{"compound": "In4BiSb3", "space_group": "P-43m", "system": "+2.4% uniaxial strain along [001]", "method": "r²SCAN", "ρ [g cm⁻³]": 5.906, "mean NN distance [Å]": 2.862, "smallest first-neighbour distance of bismuth [Å]": 2.906, "maximum first-shell bond length around bismuth [Å]": 2.906, "average transverse strain [%]": -0.822}
{"compound": "SrVF6", "space_group": "R-3m", "method": "r²SCAN", "ρ [g cm⁻³]": 4.144, "mean NN distance [Å]": 1.941, "unit-cell parameter a [Å]": 7.150, "lattice constant c [Å]": 6.858, "average nearest-neighbor distance at the 12-coordinate Sr site [Å]": 2.708}
{"compound": "HfZrMoN2", "space_group": "R3m", "method": "r²SCAN", "ρ [g cm⁻³]": 10.02, "mean NN distance [Å]": 2.203, "unit-cell parameter a [Å]": 3.169, "lattice constant c [Å]": 22.49, "average nearest-neighbor distance at the 3-coordinate Mo site [Å]": 2.133}
{"compound": "Li2SnGeS4", "space_group": "I-42m", "method": "HSE", "ρ [g cm⁻³]": 3.413, "mean NN distance [Å]": 2.371, "unit-cell parameter a [Å]": 6.491, "lattice constant c [Å]": 7.704, "average nearest-neighbor distance at the 8-coordinate Sn site [Å]": 3.106}
{"compound": "double perovskite Ba2ScNbO6", "space_group": "Fm-3m", "method": "HSE", "ρ [g cm⁻³]": 6.096, "mean NN distance [Å]": 2.185, "unit-cell parameter a [Å]": 8.213, "average nearest-neighbor distance at the 6-coordinate Sc site [Å]": 2.117, "observed": "a = 8.234 Å (X-ray powder diffraction)"}
{"compound": "Cs6H4IBr", "space_group": "C2/m", "method": "r²SCAN", "ρ [g cm⁻³]": 3.548, "mean NN distance [Å]": 3.312, "unit-cell parameter a [Å]": 25.05, "cell length b [Å]": 4.802, "lattice constant c [Å]": 8.313, "conventional unit cell angle β [°]": 109.3}
{"compound": "Hf2TiSeS5", "space_group": "Cm", "method": "r2SCAN+D3(BJ)", "ρ [g cm⁻³]": 5.438, "mean NN distance [Å]": 2.486, "unit-cell parameter a [Å]": 13.39, "cell length b [Å]": 3.582, "lattice constant c [Å]": 8.519, "conventional unit cell angle β [°]": 105.8}
{"compound": "BaMgAg2Ga", "space_group": "Imm2", "method": "GGA-PBEsol", "ρ [g cm⁻³]": 6.245, "mean NN distance [Å]": 2.826, "unit-cell parameter a [Å]": 4.207, "cell length b [Å]": 4.653, "lattice constant c [Å]": 12.15, "average nearest-neighbor distance at the 5-coordinate Ga site [Å]": 2.717}
{"compound": "Ga2SiSe", "space_group": "I-42d", "method": "r²SCAN", "ρ [g cm⁻³]": 4.421, "mean NN distance [Å]": 2.428, "unit-cell parameter a [Å]": 5.679, "lattice constant c [Å]": 11.48, "average nearest-neighbor distance at the 4-coordinate Se site [Å]": 2.558}
{"compound": "Ta4TiN5", "space_group": "P-6m2", "method": "r²SCAN", "ρ [g cm⁻³]": 13.22, "mean NN distance [Å]": 2.203, "unit-cell parameter a [Å]": 2.931, "lattice constant c [Å]": 14.22, "average nearest-neighbor distance at the 6-coordinate Ti site [Å]": 2.185}
{"compound": "InAlO3", "space_group": "R-3", "method": "r²SCAN", "ρ [g cm⁻³]": 5.987, "mean NN distance [Å]": 1.935, "unit-cell parameter a [Å]": 5.098, "lattice constant c [Å]": 14.03, "average nearest-neighbor distance at the 6-coordinate In site [Å]": 2.196}
{"compound": "FeCo4Pd", "space_group": "P2/m", "method": "r²SCAN", "ρ [g cm⁻³]": 9.333, "mean NN distance [Å]": 2.480, "unit-cell parameter a [Å]": 4.417, "cell length b [Å]": 2.575, "lattice constant c [Å]": 6.227, "conventional unit cell angle β [°]": 90.59}
{"compound": "Cd2GeSiAs4", "space_group": "I-42m", "method": "r²SCAN", "ρ [g cm⁻³]": 5.253, "mean NN distance [Å]": 2.462, "unit-cell parameter a [Å]": 5.673, "lattice constant c [Å]": 12.29, "Cd–neighbour distance averaged over the 4 closest atoms [Å]": 2.613}
{"compound": "Li2BaTiO4", "space_group": "I-42m", "method": "r²SCAN", "ρ [g cm⁻³]": 4.110, "mean NN distance [Å]": 1.994, "unit-cell parameter a [Å]": 5.440, "lattice constant c [Å]": 7.185, "average nearest-neighbor distance at the 4-coordinate Ti site [Å]": 1.826}
{"compound": "ScCoC2", "space_group": "Amm2", "method": "r²SCAN", "ρ [g cm⁻³]": 5.064, "mean NN distance [Å]": 1.778, "unit-cell parameter a [Å]": 3.260, "cell length b [Å]": 4.427, "lattice constant c [Å]": 5.811, "average nearest-neighbor distance at the 14-coordinate Sc site [Å]": 2.634}
{"compound": "LaNiGe3", "space_group": "I4mm", "method": "r²SCAN", "ρ [g cm⁻³]": 7.343, "mean NN distance [Å]": 2.540, "unit-cell parameter a [Å]": 4.404, "lattice constant c [Å]": 9.687, "average nearest-neighbor distance at the 5-coordinate Ni site [Å]": 2.383}
{"compound": "L12 ZrAl3", "space_group": "Pm-3m", "method": "r²SCAN", "ρ [g cm⁻³]": 4.194, "mean NN distance [Å]": 2.889, "unit-cell parameter a [Å]": 4.085, "average nearest-neighbor distance at the 12-coordinate Al site [Å]": 2.889, "observed": "a = 4.08 Å (L1_2); ZrAl3 (tetragonal, I4/mmm): density = 4.1 g/cm³"}
{"compound": "La4N2S3", "space_group": "C2/c", "method": "HSE", "ρ [g cm⁻³]": 5.312, "mean NN distance [Å]": 2.549, "unit-cell parameter a [Å]": 12.95, "cell length b [Å]": 10.08, "lattice constant c [Å]": 6.513, "conventional unit cell angle β [°]": 90.61}
{"compound": "TbY2Si6", "space_group": "R-3m", "method": "GGA-PBEsol", "remark": "not the ground state", "ρ [g cm⁻³]": 5.066, "mean NN distance [Å]": 2.569, "unit-cell parameter a [Å]": 7.015, "lattice constant c [Å]": 11.66, "average nearest-neighbor distance at the 12-coordinate Tb site [Å]": 3.039}
{"compound": "YMn2Sn2", "space_group": "I4/mmm", "method": "r²SCAN", "remark": "not the ground state", "ρ [g cm⁻³]": 6.424, "mean NN distance [Å]": 2.838, "unit-cell parameter a [Å]": 4.314, "lattice constant c [Å]": 12.12, "average nearest-neighbor distance at the 5-coordinate Sn site [Å]": 2.723}
{"compound": "Ta3Mn3Ir3AlTl2", "space_group": "Imm2", "method": "r²SCAN", "ρ [g cm⁻³]": 15.61, "mean NN distance [Å]": 2.634, "unit-cell parameter a [Å]": 4.405, "cell length b [Å]": 13.24, "lattice constant c [Å]": 6.275, "Al–neighbour distance averaged over the 8 closest atoms [Å]": 2.619}
{"compound": "α-GeS", "method": "r2SCAN+rVV10", "ρ [g cm⁻³]": 4.124, "mean NN distance [Å]": 2.423, "unit-cell parameter a [Å]": 10.58, "cell length b [Å]": 3.606, "lattice constant c [Å]": 4.421, "S–neighbour distance averaged over the 3 closest atoms [Å]": 2.429, "observed": "density = 4.24 g/cm³ (orthorhombic, single crystal, calculated from X-ray cell), a = 10.47, b = 3.64, c = 4.3 Å (295 K, on the paper's own axes)"}
{"compound": "Mg3HgSe4", "space_group": "R-3m", "method": "GGA-PBEsol", "ρ [g cm⁻³]": 5.807, "mean NN distance [Å]": 2.748, "unit-cell parameter a [Å]": 3.907, "lattice constant c [Å]": 38.25, "average nearest-neighbor distance at the 6-coordinate Hg site [Å]": 2.834}
{"compound": "Hf4GaPC2", "space_group": "P-6m2", "method": "r²SCAN", "ρ [g cm⁻³]": 11.09, "mean NN distance [Å]": 2.417, "unit-cell parameter a [Å]": 3.354, "lattice constant c [Å]": 12.90, "average nearest-neighbor distance at the 12-coordinate Ga site [Å]": 3.137}